PbSi$_{5}$C$_{6}$(10$\bar{1}$0) slab in P31m, trigonal, 9.6 Å slab
functional: SevenNet-l3i5+D3(BJ) (machine-learned potential)
surface energy γ: 2.9 J/m²

tetragonal iron telluride, nanosheet, 1 ML
functional: MACE-MPA-0 (machine-learned potential)
remark: doubtful: it includes the strain energy of another functional's geometry
E$_{f}$: -0.1 eV/atom

MoSeTe in P6$_{3}$mc, hexagonal, P on the Te site, 1-in-8 replacement
functional: HSE
calculated widest band gap in the vicinity of the Fermi level: 0.619 eV
calculated HOMO-LUMO gap: 0.000 eV

ordered Ge$_{0.2}$Si$_{0.8}$ in Cm, monoclinic, Sb on the Si site (site 1 of 8), 1-in-24 replacement
functional: GGA-PBEsol
calculated widest band gap in the vicinity of the Fermi level: 0.438 eV
calculated HOMO-LUMO gap: 0.000 eV
measured: Ge0.2Si0.8 (alloy, amorphous): optical gap = 1.62 eV (film, hydrogenated (a-Si1-xGex:H), glow discharge)

zincblende gallium phosphide(110) slab in F$\bar{4}$3m, cubic, 17.3 Å slab
functional: GGA-PBEsol
ionization potential: 5.3 eV
measured: ionisation energy = 6.01 eV ((110) face)

Ti$_{2}$NbVO$_{8}$ in P1, triclinic, Co on the Ti site (site 2 of 2), 1-in-6 replacement
functional: revPBE
remark: doubtful: it includes the strain energy of another functional's geometry
substitution energy: 5.8 eV

L10 MnGa(110) slab, 5.8 Å slab
functional: r²SCAN
magnetic moment per atom: 1.8 μB/atom

As2FeAlO6 in R3m
functional: GGA-PBE
E$_{f}$: -1.5 eV/atom

TiNi2Al in Fm-3m, (110) surface, 8.3 Å film
functional: r²SCAN
remark: doubtful: it includes the strain energy of another functional's geometry
surface energy γ: 2.0 J/m²

hcp rhenium, substitutional Mo atom, 1-in-36 replacement
functional: r²SCAN
electronic DOS in a window of about ±0.4 eV centered on the Fermi energy: 0.804 states/eV per atom

VOCl, neutral O vacancy in a sheet, 24-atom cell
functional: GGA-PBEsol
electronic DOS in a window of about ±0.4 eV centered on the Fermi energy: 0.792 states/eV per atom
spin polarization near the Fermi level: 88.96 %
total magnetic moment per cell: 16 Bohr magnetons
maximum spin magnetic moment on a single atom: 1.534 Bohr magnetons

1T-TiS2 in P-3m1, neutral Ti vacancy, 27-atom cell
functional: optB86b-vdW
remark: doubtful: the cell, or its vacuum, may be too small for this result
electronic DOS in a window of about ±0.4 eV centered on the Fermi energy: 0.130 states/eV per atom

Na2CdSnSe4 in C2/m, (010) surface, 6.0 Å film
functional: GGA-PBEsol
electron affinity: 3.8 eV

cadmium chloride in R$\bar{3}$m, rhombohedral, nanosheet, 1 ML
functional: SCAN
electron effective mass m*: 0.47 m_0

InGa2Al2As5 in Cm, neutral As vacancy (next to 1 Al and 3 In), 30-atom cell, from the pure elements
functional: PET-OMat-S (machine-learned potential)
formation energy: 1.8 eV

graphite (C) in P63/mmc, sheet, 4 layers
functional: vdW-DF-cx
calculated energy gap: 0.0 eV
measured: C (P63/mmc): band gap = 0.0 eV (film, 1 layer, electrical transport in field-effect transistors)

stannum indium sulfide in R3m, rhombohedral, P on the S site (next to 2 In and 1 Sn), 1-in-16 replacement
functional: GGA-PBEsol
substitution energy: 2.2 eV

CsRbO2 in Imm2
functional: PBE+D4
electron effective mass m*: 0.61 m_0

iridium oxide, neutral Ir monovacancy in a sheet, periodic cell with 36 atoms
functional: DFT-LDA
work function: 6.8 eV

Zr2Pt3S3Se7 in P3m1, neutral Zr vacancy (next to 6 Se), 45-atom cell, from the pure elements
functional: PBE+D3(BJ)
formation energy: 6.9 eV

HfZrTiN$_{3}$ in C2, monoclinic, O on the N site (site 2 of 3), 1-in-15 replacement
functional: r²SCAN
substitution energy: -1.6 eV

B1 rubidium hydride, neutral H monovacancy, 32-atom simulation cell, H-rich chemical potentials
functional: r²SCAN
formation energy: 1.0 eV

ordered Ge$_{1.5}$Si$_{1.5}$N$_{4}$ in C2, monoclinic
functional: HSE
calculated widest band gap in the vicinity of the Fermi level: 4.280 eV
calculated HOMO-LUMO gap: 4.280 eV

cobalt ditelluride in Pnnm, orthorhombic, neutral C interstitial, periodic cell with 24 atoms
functional: GGA-PBEsol
largest atomic shift in the host crystal: 0.294 angstrom

TaNbVN$_{3}$ in P3m1, trigonal, Na on the Ta site, 1-in-4 replacement
functional: GGA-PBEsol
electronic DOS in a window of about ±0.4 eV centered on the Fermi energy: 0.353 states/eV per atom

ordered PbZr$_{0.5}$Ti$_{0.5}$O$_{3}$ in Pmm2, orthorhombic, neutral O monovacancy (next to 1 Ti and 1 Zr), periodic cell with 30 atoms
functional: PBE0
calculated HOMO-LUMO gap: 2.396 eV

HfVO$_{4}$(100) slab in Cmmm, orthorhombic, 9.8 Å slab
functional: DFT-LDA
electronic DOS in a window of about ±0.2 eV centered on the Fermi energy: 0.330 states/eV per atom
spin polarization near the Fermi level: 99.98 %
maximum spin magnetic moment on a single atom: 1.160 Bohr magnetons

tetragonal gamma-lithium aluminate, neutral O monovacancy, 32-atom supercell, referenced to the pure elements
functional: BLYP
remark: doubtful: it includes the strain energy of another functional's geometry
formation energy: 6.3 eV

Li4Ti2SiGeO10 in P-4m2
functional: GGA-PBE
remark: doubtful: it includes the strain energy of another functional's geometry
mixing energy relative to Li$_{2}$TiGeO$_{5}$ and Li$_{2}$TiSiO$_{5}$ in the P4/nmm structure: 1.871 meV/atom

MoReS$_{4}$ in P$\bar{1}$, triclinic, Se on the S site (site 3 of 4), 1-in-16 replacement
functional: WC
remark: doubtful: the cells may differ in a second way, such as a distortion that only some of them made, so their differences needn't come from the stated change
electronic DOS in a window of about ±0.4 eV centered on the Fermi energy: 0.383 states/eV per atom

ZnGePAs in R3m, rhombohedral
functional: GGA-PBE
unit cell dimension a: 3.996 angstrom
lattice constant c: 19.34 angstrom

Mn$_{2}$NF in R$\bar{3}$m, rhombohedral, O on the F site, 1-in-7 replacement
functional: GGA-PBE
remark: not the ground state
unit cell dimension a: 3.075 angstrom
lattice constant c: 15.80 angstrom
average nearest-neighbor distance at the 6-coordinate dopant site: 2.270 angstrom
relative variation of the volume per atom: 1.246 %